Simulation summary

At the PBEsol level, CaAs2 (space group #11) (remark: without LO-TO splitting) shows a highest-frequency Γ mode without LO–TO splitting of 246 cm^-1.
At the HSE06 level, a W_{V} center in V2CaO6 (space group #15) (1 of 8 replaced) shows a calculated largest energy gap near the Fermi level of 2.364 eV, a calculated HOMO-LUMO gap of 2.286 eV, a cell spin magnetic moment of 1 Bohr magnetons and a max. atomic spin moment m_s of 0.736 Bohr magnetons.
At the r2SCAN level, the 211 MAX phase AlTa2C (11-20) surface (thickness t = 7.7 Å) shows an average nearest-neighbor distance of 2.285 angstrom, a film thickness (nucleus to nucleus) of 6.149 angstrom and a shortest interatomic contact of 2.063 angstrom.
According to HSEsol, the In2Ag3Au4 (001) surface (space group #12) (thickness t = 8.4 Å) has a N(E) within ~0.2 eV of E_F of 0.328 states/eV per atom.
At the MS1 level, an In_{Si} center (next to 4 Ge, 5 Si, 3 Ta and 2 Ti) in ordered TiTaGe1.5Si2.5 (space group #5) (1 of 10 replaced) (remark: doubtful: it includes the strain energy of another functional's geometry) shows a substitution energy of 0.95 eV.
At the vdW-DF-cx level, NiIr3 (space group #123) (remark: doubtful: it includes the strain energy of another functional's geometry) shows a ΔE_f of 0.02 eV per atom.
According to r2SCAN, a Sb_{In}[0] center (next to 3 As and 1 Sb) in ordered In0.25Al0.75As0.125Sb0.875 (space group #156) (relative to the pure elements, supercell of 48 atoms) has an E_f of 1.84 eV.
According to r2SCAN+D3(BJ), Hf2S (space group #164) has a V/N of 19.1 A^3/atom.
At the r2SCAN level, In3AlGa2N6 (space group #1) shows an average distance from In to its 4 nearest neighbors of 2.150 angstrom.
At the rVV10 level, Sn2Te2Se (space group #166) shows an elastic constant C33 of 45.99 GPa, an elastic constant C44 of 3.00 GPa and a ν_H of 0.406.
At the r2SCAN+rVV10 level, the (110) surface of BaCuMnSe3 (space group Cmcm) (7.6 Å film) shows an E_vac − E_F of 4.31 eV.
According to r2SCAN, Hf2Zr4Pt3AuNi2Al6 (space group Cm) (remark: doubtful: the cell and its end members may not have kept one structure) has an energy of mixing ΔE_mix (reference states: HfZr2Pt2NiAl3 and HfZr2Au2NiAl3, both in space group Amm2) of 4.242 meV/atom.
According to LAK, a Si_{Sb} center in BeNaSb (space group #194) (1 of 8 replaced) (remark: doubtful: it includes the strain energy of another functional's geometry) has a substitution energy of 1.65 eV.
At the HISS level, Sn substituting for Sb in Y6FeSb2 (space group P-62m) (16.7% Sn) shows a N(E) within ~0.4 eV of E_F of 0.438 states/eV per atom, a spin polarisation in the vicinity of the Fermi level of 17.16 %, a cell spin magnetic moment of 7.495 Bohr magnetons and a max. atomic spin moment m_s of 2.723 Bohr magnetons.
At the HSE06 level, the ordered In0.8Al0.2P0.4Sb0.6 (010) surface (space group #44) (thickness t = 4.4 Å) shows an ionisation energy of 4.85 eV.
At the r2SCAN+D3(BJ) level, a V_{Ti}[0] center in TiTe (space group #129) (32-site supercell, μ_Te at the Te-rich limit) shows an E_f of -0.44 eV.
According to r2SCAN+rVV10, the CoCa2TeO6 (010) surface (space group #14) (thickness t = 5.6 Å) has a max. atomic spin moment m_s of 2.620 Bohr magnetons.
According to TM, a neutral Rb interstitial in Rb3PtH5 (space group P4/mbm) (36-atom cell) (remark: doubtful) has a cell spin magnetic moment of 0.000 Bohr magnetons and a max. atomic spin moment m_s of 0.000 Bohr magnetons.
At the MACE-MPA-0 (machine-learned potential) level, PtMgO3 (space group #161) shows a V/N of 10.8 A^3/atom.
According to r2SCAN, a Bi_{As} center (site 1 of 3) in Co3RhLa2As4 (space group #21) (1 of 12 replaced) has a N(E) within ~0.4 eV of E_F of 0.586 states/eV per atom, a spin polarisation in the vicinity of the Fermi level of -2.17 %, a cell spin magnetic moment of 3.823 Bohr magnetons and a max. atomic spin moment m_s of 1.464 Bohr magnetons.
At the PBEsol level, the (111) surface of Ba2MgH6 (space group Fm-3m) (18.4 Å film) shows an electron affinity χ of 1.21 eV.
According to PBEsol, As substituting for Si (site 5 of 5) in Si5C7 (space group Pm) (1 in 20) has a substitution energy of 2.18 eV.
At the HSEsol level, the (11-20) surface of InSbSe2 (space group R-3m) (18.7 Å film) shows an E_vac − E_F of 4.20 eV.
According to v2-sregTM, the (001) surface of Mg5Rh4Ga2 (space group P-1) (22.4 Å film) has a N(E) within ~0.2 eV of E_F of 0.330 states/eV per atom.
According to EAM (force field), the Al2Co3Ti2 (11-20) surface (space group #160) (thickness t = 5.5 Å) (remark: doubtful: the cells may differ in a second way, such as a distortion that only some of them made, so their differences needn't come from the stated change) has a surface formation energy of 1.57 J/m2.
According to MS0, a nanosheet of HfSeTe (space group #12) (1 monolayer) has an electron affinity χ of 4.84 eV.
At the r2SCAN level, the Zn2Au2YSr (11-20) surface (space group #164) (thickness t = 4.5 Å) shows a surface formation energy of 1.06 J/m2.
At the LDA level, a sheet of CoAsO4 (space group C2/m) (4 layers) shows a calculated bandgap of 1.04 eV.
At the MACE-MPA-0 (machine-learned potential) level, a Mg_{Fe} center in L12 Fe3Ge (1 of 24 replaced) shows a substitution energy of 0.64 eV.
According to HSEsol, the (100) surface of Pt2Pd8Bi (space group C2/m) (6.9 Å film) has an E_vac − E_F of 5.33 eV.
At the BLYP level, the ordered Zr0.5Ti0.5O2 (110) surface (space group #109) (thickness t = 9.4 Å) shows a calculated bandgap of 3.02 eV. Experiment gives bulk Zr0.5Ti0.5O2 (alloy, Pbcn) a band gap of 3.65 eV (diffuse reflectance at room temperature).
At the HSE06 level, a neutral Se-on-Te antisite in Zn4Se3Te (space group I-42m) (32-atom cell) shows a calculated largest energy gap near the Fermi level of 2.193 eV and a calculated HOMO-LUMO gap of 2.193 eV.